- HfSn4S8Se2 [C2/m]: GW (G0W0 from r2SCAN) calculated min. direct gap 2.026 eV
- Pb4Se3Te [R3m]: PBEsol calculated min. direct gap 0.962 eV
- LaCdPS [R-3m]: B3PW91 calculated min. direct gap 1.943 eV
- Ga4Se3S [Cm], applied [010]–[100] shear of +2.25%: PBEsol+D3(BJ) calculated min. direct gap 1.015 eV
- LiH3O2 [C2/m], +0.75% (001) biaxial strain: r2SCANh calculated min. direct gap 6.668 eV
- WMo2Se6 [P-6m2]: rev-vdW-DF2 calculated min. direct gap 1.313 eV
- C18H10Cl2O2S2 [P-1], external pressure of 1 GPa: r2SCANh calculated min. direct gap 1.953 eV [experiment: C18H10Cl2O2S2 (P-1) at ambient pressure: optical gap 2.08 eV (295 K, optical spectroscopy)]
- Cu2CrSe4 [I-42m]: TASK calculated min. direct gap 0.576 eV